Calculated properties

At the r2SCAN+rVV10 level, Mg2Cd2TeSe3 (space group P-4m2) shows a heat of formation of -1.02 eV atom⁻¹. In experiments on ZrS2 (P-3m1), the formation enthalpy is -135.3 kcal/mol, or -1.956 eV/atom (298 K). According to HSE06+D3, ZrS2 (zirconium disulfide) (space group P-3m1, trigonal) has a heat of formation of -1.75 eV atom⁻¹. When Sb2S3 (Pnma) is measured, the formation enthalpy is -151.7 kJ/mol (298 K, EMF of concentration cells). At the HSE06+D3 level, Sb2S3 (antimony sulfide) (space group R-3m, rhombohedral) shows a heat of formation of -0.22 eV atom⁻¹. At the r2SCAN+rVV10 level, WBSe (space group R-3m, rhombohedral) shows a heat of formation of -0.33 eV atom⁻¹. According to HSE, tetragonal SrSnO3 (space group I4/mcm) has a heat of formation of -2.27 eV atom⁻¹. According to r²SCAN, PtSbTe (space group P2_13, cubic) has a heat of formation of -0.43 eV atom⁻¹. At the HSE level, famatinite-type Ga3InN4 shows a heat of formation of -0.36 eV atom⁻¹. According to HSEsol, Sn2O3 (tin sesquioxide) (space group P2_1/c, monoclinic) has a heat of formation of -1.58 eV atom⁻¹. According to r2SCAN+rVV10, Y3SiTe2 (space group Immm, orthorhombic) has a heat of formation of -1.44 eV atom⁻¹. According to r2SCAN+rVV10, AgZn2InTe4 (space group I-42m) has a heat of formation of -0.42 eV atom⁻¹. At the r²SCAN level, HgAu2Mg3 (space group P4/mmm, tetragonal) shows a heat of formation of -0.49 eV atom⁻¹. At the r²SCAN level, Ga3LaSr (space group Cmcm, orthorhombic) shows a heat of formation of -0.68 eV atom⁻¹. At the r2SCAN+rVV10 level, N3SO2F (fluorosulfuryl azide) (space group Cc, monoclinic) shows a heat of formation of -0.50 eV atom⁻¹. At the optB86b-vdW level, SbS (space group C2/m) shows a heat of formation of -0.15 eV atom⁻¹. At the r²SCAN level, Cr2AgYO8 (space group I-4m2, tetragonal) shows a heat of formation of -2.10 eV atom⁻¹. According to HSE, ZnCu2GeTe2S2 (space group C2, monoclinic) has a heat of formation of -0.41 eV atom⁻¹.